Calculated properties

crystal; space group; system; method; remark; calculated band gap [eV]; observed
Zn4Li10O9; P42/nmc; -; DFT-LDA; -; 2.5; -
CoTeI; P21/m; -; B3LYP; -; 1.4; -
V3Se4; P-1; uniaxial [100] strain of +2.25%; HSE; doubtful; 0.0; -
MnPd8; I4/mmm; spins alternating (001) planes; HSE; -; 0.0; -
B2In3N4P; I-4m2; -; GGA-PBEsol; -; 0.0; -
Nb2CuO6; C2/m; -; GGA-PBEsol; not the ground state; 0.3; Nb2CuO6 (phase not stated): band gap = 1.9 eV (powder, p-type, solution combustion synthesis, calcined at 600 C)
Ir2CrGe; Fm-3m; -; WC; -; 0.0; -
In3GaBi4; R-3m; -; HSE; -; 0.0; -
Nb2WGe2Si4; C2/m; -; r²SCAN; -; 0.0; -
NiCoFe2Ge8; Immm; +1.6% biaxial strain parallel to (010); HSE; -; 0.0; -
C5H5N3Te; P-1; -; DD-r²SCANH; -; 2.9; -
Zn5MgSiO8; Immm; -; HSE; -; 3.5; -
PdGa5; I4/mcm; +6.75% shear strain between [110] and [001]; vdW-DF-cx; -; 0.0; unstrained PdGa5 (I4/mcm): band gap = 0 eV (a metal, no gap)
Sc8In2AlGa; Imm2; +1.5% biaxial strain in the (100) plane; HSE; -; 0.0; -
PtTaSi; F-43m; -; r²SCAN; -; 0.0; -
Cu7Ag; P-6m2; at a pressure of 12 GPa; vdW-DF; -; 0.0; -
CaMnSb2; P4/nmm; -; HSE; -; 0.0; -
C26H20N2O4Te4; C2/c; -; DD-PBE0; -; 1.7; -
TlSe-type TlInS2; I4/mcm; -; GLLB-SC; -; 2.1; TlInS2 (C2/c): band gap = 2.2 eV (indirect)
ordered GaSe0.5S0.5; P2/m; -; DD-RSH-CAM; -; 2.2; -
Cu3NiCo; Imm2; at a pressure of 20 GPa; DFT-LDA; -; 0.0; -
HgSb2SeSCl2; Cm; -; r²SCANh; -; 1.3; -
SrCoSb; P63/mmc; -; HSE; -; 0.0; -
TaIrCo6; P4/mmm; -; SOGGA; -; 0.0; -
CoMoTiMn; P4mm; -; TASK; doubtful; 0.0; -
Ge4STe3; R3m; -; r²SCAN50; doubtful; 1.8; -
ZrPbO3; P21/m; -; rVV10; -; 2.9; -
SnPbS2; Amm2; (001) plane strained biaxially by +2%, remaining dimensions unchanged; rVV10; -; 0.8; unstrained SnPbS2 (Pnma): optical gap = 1.05 eV
Nb4W2CoNi; R-3m; -; optPBE-vdW; -; 0.0; -
AlNiTlF6; P312; +3.6% biaxial strain parallel to (0001); evGW@r²SCAN; doubtful: the step to a band edge, which was taken from another method's bands, may not hold here; 9.7; -
RuPrNaH6; P42/mmc; -; HSE; doubtful; 3.4; -
Ca2Cs2H2Cl3F; Cmme; -; TM; -; 3.7; -